Simulation summary

compound; space group; system; functional; remark; calculated electronic band gap [eV]; experimental value
Ca6S5; C2/m; -; DFT-HSE06; -; 0.9; -
NbWFe₂Co₈; P4̄m2; 2 + 2 superlattice; DFT-HSE06; -; 0.0; -
NaLiTi₂S₄; P2₁/m; 2 + 2 superlattice; HISS; -; 0.0; -
Ti2PSe2; -; sheet, two layers, turned 180°, Se over P; DFT (LDA); -; 0.0; -
ZrSnGe₂O₈; Cmmm; 2 + 2 superlattice; DFT-PBEsol; -; 1.6; -
KNaYb₂Se₄; P3̄m1; 2 + 2 superlattice; DFT-HSE06; 4f levels left out; 2.8; -
BaS₃; Aea2; -; MGGAC; -; 2.0; BaS3 (P-421m): band gap 2.6 eV (film, 295 K, optical transmission)
ScTiCuAl₃; P6̄m2; 2 + 2 superlattice; DFT-HSE06; -; 0.0; -
2H-AgGaO₂; P6₃/mmc; -; DFT (LDA); -; 0.7; AgGaO2 (α, delafossite, R-3m): band gap 2.38 eV
Ba₂OTe; P4/nmm; -; SCAN; -; 2.2; optical gap 3.0 eV (approximate value)
In₃P₂As; I4̄m2; -; DFT-PBEsol; -; 0.2; -
PdAl₂; Fm3̄m; -; DFT-HSE06; -; 0.0; -